{"formula": "TiRuNiAl", "sg": "No. 216", "case": "cell parameters taken from TiFeNiAl", "xc": "DFT (PBEsol)", "density of states N(E) averaged over approximately EF ± 0.2 eV [states/eV per atom]": 0.692, "mean magnitude of the group velocity on the Fermi surface [10⁵ m/s]": 3.447, "maximum site-projected spin moment [μ_B]": 0.000}
{"formula": "hexagonal tungsten silicide", "case": "[11-20] axis strained uniaxially by -0.8%", "xc": "DFT (PBEsol)", "mean atomic volume [Å^3/atom]": 13.2, "measured": "unstrained WSi2 (I4/mmm): volume = 13.48 Å³/atom (diffraction)"}
{"formula": "Nb2Se5", "sg": "C2/c", "xc": "DFT (PBEsol)", "G_Hill [GPa]": 26.94, "modulus of elasticity (Hill average) [GPa]": 67.94, "isotropic Poisson ratio (VRH)": 0.261, "polycrystalline longitudinal sound velocity [km s⁻¹]": 3.723, "transverse wave speed cT in a polycrystalline solid [km s⁻¹]": 2.117, "Debye temperature (elastic) [K]": 246.7}
{"formula": "CaIrCuZn", "sg": "No. 160", "xc": "v2-sregTM", "density of states N(E) averaged over approximately EF ± 0.2 eV [states/eV per atom]": 0.431, "mean magnitude of the group velocity on the Fermi surface [10⁵ m/s]": 5.238}
{"formula": "RuWO5", "sg": "No. 107", "xc": "DFT-LDA", "remark": "doubtful", "mean atomic volume [Å^3/atom]": 16.5}
{"formula": "Au2NaAg5", "sg": "No. 65", "xc": "PET-MAD-S 1.6 (machine-learned potential)", "incompressibility [GPa]": 86}
{"formula": "MnIn", "sg": "P4/mmm", "xc": "r2SCAN meta-GGA", "magnetic moment [μB per atom]": 1.90}
{"formula": "NbIrCo", "sg": "No. 194", "case": "at 12 GPa", "xc": "DFT (PBEsol)", "lowest optical phonon frequency at Γ (imaginary shown as negative) [cm⁻¹]": 119.8}
{"formula": "Bi3AsSe6", "sg": "R3m", "xc": "GFN1-xTB (tight binding)", "remark": "without LO-TO splitting", "highest Γ-point phonon frequency [cm⁻¹]": 242}
{"formula": "Ti2SnSe6", "sg": "No. 164", "xc": "rVV10", "lowest optical phonon frequency at Γ (imaginary shown as negative) [cm⁻¹]": 19.44}
{"formula": "GaBP2", "sg": "No. 160", "xc": "optPBE-vdW", "ΔHf [eV atom⁻¹]": -0.17}
{"formula": "LiLaSTe", "sg": "No. 156", "xc": "HSE06 hybrid DFT", "mass per unit volume [g/cm3]": 4.312, "average distance from each atom to its closest neighbor [Å]": 2.620, "unit-cell edge length a [Å]": 4.461, "unit-cell edge length c [Å]": 6.827, "mean La-site bond distance (CN = 3) [Å]": 2.843}
{"formula": "V2B3", "sg": "Cmcm", "case": "-1% biaxial strain in the (001) plane", "xc": "r2SCAN meta-GGA", "remark": "without LO-TO splitting", "highest Γ-point phonon frequency [cm⁻¹]": 962}
{"formula": "PtCoO2 delafossite", "xc": "DFT (PBEsol)", "lowest optical phonon frequency at Γ (imaginary shown as negative) [cm⁻¹]": 161.8}
{"formula": "SiS2 (silicon(IV) sulfide)", "sg": "No. 154", "case": "at 3 GPa", "xc": "HSE06 hybrid DFT", "lowest optical phonon frequency at Γ (imaginary shown as negative) [cm⁻¹]": 71.71}
{"formula": "FePb", "sg": "No. 191", "xc": "r2SCAN meta-GGA", "mass per unit volume [g/cm3]": 10.61, "average distance from each atom to its closest neighbor [Å]": 2.780, "unit-cell edge length a [Å]": 5.494, "unit-cell edge length c [Å]": 4.726, "mean Pb-site bond distance (CN = 6) [Å]": 2.813}
{"formula": "MgIn2GeN4", "sg": "No. 121", "xc": "HSE06 hybrid DFT", "remark": "without LO-TO splitting", "highest Γ-point phonon frequency [cm⁻¹]": 713}
{"formula": "ScHfS", "sg": "No. 129", "xc": "r2SCAN meta-GGA", "mean atomic volume [Å^3/atom]": 19.7}
{"formula": "Sr2AlO3H", "sg": "No. 107", "case": "ε_biax = +1.5% in the (110) plane", "xc": "r2SCAN meta-GGA", "lowest optical phonon frequency at Γ (imaginary shown as negative) [cm⁻¹]": 122.7, "orientationally averaged electronic relative permittivity εr,∞": 3.513, "long-wavelength index of refraction (isotropic average)": 1.874}
{"formula": "Ge2SSe3", "sg": "No. 8", "case": "ε_biax = -2.4% in the (001) plane", "xc": "HSE06+D3(BJ)", "remark": "without LO-TO splitting", "highest Γ-point phonon frequency [cm⁻¹]": 432}
{"formula": "Ba2SSe", "sg": "No. 166", "case": "[0001] axis strained uniaxially by -1.6%", "xc": "HSE06 hybrid DFT", "unit-cell edge length a [Å]": 4.629, "unit-cell edge length c [Å]": 22.23, "mass per unit volume [g/cm3]": 4.658, "average distance from each atom to its closest neighbor [Å]": 3.235, "shortest Ba nearest-neighbour distance [Å]": 3.217, "longest Ba–neighbour distance in the first coordination sphere [Å]": 3.287}
{"formula": "LaRu2Ga2", "sg": "No. 139", "xc": "r2SCAN meta-GGA", "ρ0λ along c [10⁻¹⁶ Ω m²]": 11.68}
{"formula": "CdZn3Se4", "sg": "P-4m2", "xc": "DFT (PBEsol)", "lowest optical phonon frequency at Γ (imaginary shown as negative) [cm⁻¹]": 43.81, "average lattice thermal conductivity at 300 K [W m-1 K-1]": 7.529, "lattice thermal conductivity perpendicular to the c axis at 300 K [W m-1 K-1]": 8.176, "c-axis lattice thermal conductivity at 300 K [W m-1 K-1]": 6.235, "isotropic average of the lattice thermal conductivity tensor at 300 K in the absence of isotopic disorder [W m-1 K-1]": 7.751}
{"formula": "K2NbBiO6", "sg": "No. 225", "xc": "DFT (PBEsol)", "conduction-band effective mass [m0]": 0.25}
{"formula": "Mn2FeAl", "sg": "No. 123", "xc": "HSE06 hybrid DFT", "remark": "doubtful: it relaxed to a cell whose proportions differ from the given one's by over 8%", "ΔHf [eV atom⁻¹]": -0.06}
{"formula": "Ti2Ge3C5", "sg": "No. 160", "case": "cell parameters taken from Ti2Si3C5", "xc": "DFT-LDA", "computed energy band gap [eV]": 0.71}
{"formula": "fluorite-type PtAl2", "sg": "Fm-3m", "case": "+1.12% shear strain between [001] and [110]", "xc": "HSE06 hybrid DFT", "computed energy band gap [eV]": 0.00, "measured": "unstrained PtAl2 (Fm-3m): band gap = 0 eV (a metal, no gap)"}
{"formula": "BaLiSn", "sg": "P63/mmc", "xc": "DFT (PBEsol)", "lowest optical phonon frequency at Γ (imaginary shown as negative) [cm⁻¹]": -32.26}
{"formula": "Mg3PbSe4", "sg": "No. 121", "xc": "r2SCAN meta-GGA", "remark": "doubtful: two programs disagree under PBEsol", "hole effective mass (harmonic mean over directions) [m0]": 0.952}
{"formula": "Cr6PdPtN2", "sg": "No. 225", "case": "shear strain of +4.5% between the [001] and [110] directions", "xc": "r2SCAN meta-GGA", "remark": "doubtful: the cells may be in different spin or electronic states, so their differences needn't come from the stated change; without LO-TO splitting", "highest Γ-point phonon frequency [cm⁻¹]": 718}
{"formula": "AlScN2", "sg": "No. 12", "xc": "BEEF-vdW", "mean atomic volume [Å^3/atom]": 10.1}
{"formula": "Nb5TaIr2", "sg": "No. 115", "xc": "HSE06 hybrid DFT", "computed energy band gap [eV]": 0.00}